Calculated properties

## tetragonal bismuth orthoniobate (space group I4<sub>1</sub>/amd)
r²SCAN results
direction-averaged hole mass m<sub>h</sub> (harmonic mean): 0.642 m_e

## cubic Co-Cu-In compound CoCu<sub>4</sub>In (space group F-43m)
r²SCAN results
remark: not the ground state; doubtful
v<sub>L</sub> (polycrystal): 4.073 km s⁻¹
transverse acoustic velocity v<sub>T</sub> in polycrystalline form: 1.134 km s⁻¹
Debye temperature from elastic wave velocities: 162.4 K

## monoclinic CdBiS<sub>2</sub>I (space group C2/m), fixed MgBiS<sub>2</sub>I cell
HSE06 results
lowest zone-center optical phonon frequency (negative if imaginary): 33.51 cm⁻¹

## MgV2Te4 (space group C2/m)
PBEsol results
volume per atom: 24.6 Å³/atom

## KLiB2O4 (space group I-4)
SOGGA results
remark: doubtful: the cell and its end members may not have kept one structure
E<sub>mix</sub> (ref. KBO<sub>2</sub> and LiBO<sub>2</sub>, both I-42d): 154.3 meV per atom

## Au5In (space group P-6m2)
PET-MAD-S 1.6 (machine-learned potential) results
formation energy: 0.02 eV atom⁻¹

## triclinic ZnIn<sub>2</sub>S<sub>2</sub>Se<sub>2</sub> (space group P1), at 6 GPa
HSE06 results
remark: without LO-TO splitting
highest phonon wavenumber at q = 0 (without LO–TO splitting): 346 cm⁻¹

## monoclinic Mg<sub>3</sub>PBr<sub>3</sub> (space group Pm)
PBEsol results
electron band mass: 0.26 m_e

## monoclinic Zn-Al compound Zn<sub>3</sub>Al (space group C2/m), +1% (010) biaxial strain
optB88-vdW results
theoretical E<sub>gap</sub>: 0.00 eV

## tetragonal Sc-Ti-Ag-Al compound ScTiAg<sub>4</sub>Al<sub>2</sub> (space group P4/mmm)
PET-OMat-S (machine-learned potential) results
volume per atom: 17.3 Å³/atom

## LiAgIn2Te4 (space group I-4), on the lattice of LiAgGa2Te4
PBEsol results
lowest zone-center optical phonon frequency (negative if imaginary): 11.72 cm⁻¹

## trigonal magnesium cadmium zinc oxide Mg<sub>3</sub>CdZn<sub>2</sub>O<sub>6</sub> (space group P3m1)
AM05+U results
direction-averaged hole mass m<sub>h</sub> (harmonic mean): 1.110 m_e

## monoclinic Fr<sub>2</sub>Ga<sub>2</sub>As<sub>2</sub>O (space group C2/m)
r²SCAN results
volume per atom: 27.8 Å³/atom

## tetragonal Cu-Sn compound Cu<sub>4</sub>Sn (space group I4/m), +0.8% (001) biaxial strain
HSE06 results
theoretical E<sub>gap</sub>: 0.00 eV

## tetragonal Cr-Ni compound CrNi (space group P4/mmm)
SOGGA11 results
formation energy: 0.07 eV atom⁻¹

## Cd4HgTe5 (space group I-4)
r²SCAN0 results
theoretical E<sub>gap</sub>: 1.99 eV
expt.: Cd4HgTe5 (alloy, F-43m): band gap = 1.05 eV (300 K, optical transmission)

## rhombohedral Sc<sub>2</sub>CS (space group R3m), +2% (0001) biaxial strain
HSE06 results
theoretical E<sub>gap</sub>: 0.80 eV

## tetragonal zirconium oxide Zr<sub>3</sub>O<sub>4</sub> (space group I4/mmm)
HSE06 results
density of states within about 0.2 eV of the Fermi energy: 0.174 states/eV per atom

## hexagonal YSH (space group P6<sub>3</sub>/mmc)
r²SCAN results
remark: without LO-TO splitting
highest phonon wavenumber at q = 0 (without LO–TO splitting): 1193 cm⁻¹

## monoclinic MgZnPbSnS<sub>4</sub> (space group P2/m)
HSE06 results
theoretical E<sub>gap</sub>: 0.43 eV

## rhombohedral Pb<sub>3</sub>CdS<sub>2</sub>Se<sub>2</sub> (space group R3m), [11-20] axis strained by -4.5%, remaining dimensions unchanged
PBEsol results
remark: without LO-TO splitting
highest phonon wavenumber at q = 0 (without LO–TO splitting): 247 cm⁻¹

## cubic InB<sub>3</sub>N<sub>4</sub> (space group P-43m), at 12 GPa
r²SCAN results
remark: without LO-TO splitting
highest phonon wavenumber at q = 0 (without LO–TO splitting): 1058 cm⁻¹

## TiZrB2 (space group Amm2)
vdW-DF-cx results
volume per atom: 12.0 Å³/atom

## WZrS₂Se₂ (space group P3m1), at the lattice parameters of WVS₂Se₂
HSE06+D3(BJ) results
theoretical E<sub>gap</sub>: 0.00 eV